First-principles data

[r2SCAN meta-GGA] scandium oxyfluoride [Fddd, no. 70]: shear modulus μ = 74.7 GPa, elastic modulus = 195 GPa
[r2SCAN meta-GGA] α-sodium aluminate [R3̄m, no. 166]: shear modulus μ = 107 GPa, elastic modulus = 260 GPa
[r2SCAN meta-GGA] cotunnite-type tantalum oxynitride: shear modulus μ = 85 GPa, elastic modulus = 233 GPa
[r2SCAN meta-GGA] Ga₂Zr [I4₁/amd, no. 141]: shear modulus μ = 70 GPa, elastic modulus = 173 GPa
[VASP (PBE) with frozen cores] W–6Os strained −1% glide, +1% normal: G = 160 GPa, tetragonal shear constant C′ = 165 GPa, Peierls stress = 0.0959 GPa
[r2SCAN meta-GGA] GaHfSb [P4/nmm, no. 129]: shear modulus μ = 44 GPa, elastic modulus = 115 GPa
[r2SCAN meta-GGA] Y₂BrF₅ [P2₁/c, no. 14]: shear modulus μ = 18 GPa, elastic modulus = 47 GPa
[r2SCAN meta-GGA] beryllium aluminate [Fd3̄m, no. 227]: shear modulus μ = 167 GPa, elastic modulus = 402 GPa [measured: BeAl2O4 (Pnma): shear modulus = 160 GPa (single crystal, aggregate average of measured single-crystal elastic constants), Young's modulus = 446 GPa]